Calculated properties

PBE predicts that L10 NiCu has a volume of 11 Å³ per atom.
PBEsol predicts that AlPb$_3$ (Pm$\bar{3}$m) has a bulk modulus of 48 GPa.
PBEsol gives CdZnS2 (P-4m2) (at 0.5 GPa) a lowest optical phonon at the zone centre (negative if imaginary) of 60.87 cm⁻¹, a mean lattice thermal conductivity at 300 K of 14.20 W/(m K), a lattice thermal conductivity across the c axis at 300 K of 14.58 W/(m K), a lattice thermal conductivity along the c axis at 300 K of 13.44 W/(m K) and a mean lattice thermal conductivity at 300 K with a single isotope of each element of 15.17 W/(m K).
Measurements on BaMg2P2 (P-3m1) find a = 4.367 Å (powder, Guinier X-ray diffraction). PBEsol gives BaMg$_2$P$_2$ (P$\bar{3}$m1) a density of 3.345 g/cm³, a mean distance to the nearest neighbour of 2.749 Å, a lattice constant a of 4.348 Å, a lattice constant c of 7.518 Å and a mean distance from the Mg site to its 4 nearest neighbours of 2.625 Å.